{"compound": "Ti2NiB2", "space_group": "P4/mbm", "system": "at the lattice parameters of Ti2RuB2", "method": "DFT-HSE06", "calculated E_gap [eV]": 0.0}
{"compound": "Cd3SnS2Se2", "space_group": "Cmmm", "system": "at the lattice parameters of Pb3SnS2Se2", "method": "DFT-HSE06", "calculated E_gap [eV]": 0.0}
{"compound": "HfTi2S4Se2", "space_group": "P-3m1", "method": "DFT-r2SCAN", "remark": "doubtful: the gap is so narrow that the bands may be crossed or inverted", "calculated E_gap [eV]": 0.1}
{"compound": "stannite-type CZTS", "method": "r2SCAN+D3(BJ)", "calculated E_gap [eV]": 0.4}
{"compound": "CaAu2GeS4", "space_group": "I222", "method": "evGW0@r2SCAN", "calculated E_gap [eV]": 2.5}
{"compound": "HfZrB2", "space_group": "P4/mmm", "system": "on the lattice of HfZrC2", "method": "optB88-vdW", "calculated E_gap [eV]": 0.0}
{"compound": "CdIn4As4Se", "space_group": "R3m", "method": "DFT-PBEsol", "calculated E_gap [eV]": 0.0}
{"compound": "Mg2ZnO3", "space_group": "Immm", "method": "DFT-HSE06", "calculated E_gap [eV]": 4.7}
{"compound": "RuGa2", "space_group": "Fddd", "system": "(001) in-plane biaxial strain of +1.5%", "method": "DFT-PBEsol", "calculated E_gap [eV]": 0.2, "observed": "unstrained RuGa2 (Fddd): optical gap 0.85 eV (298 K)"}
{"compound": "Mn2CoGa", "space_group": "F-43m", "method": "DFT-HSE06", "calculated E_gap [eV]": 0.0, "observed": "band gap 0 eV (metallic, no gap)"}
{"compound": "cubic lanthanum aluminate", "space_group": "Pm-3m", "method": "DFT-PBEsol", "calculated E_gap [eV]": 3.4, "observed": "LaAlO3 (perovskite, R-3c): band gap 5.6 eV"}
{"compound": "CsRbSn2O3", "space_group": "R-3m", "system": "pressurized to 6 GPa", "method": "QSGW", "calculated E_gap [eV]": 2.0}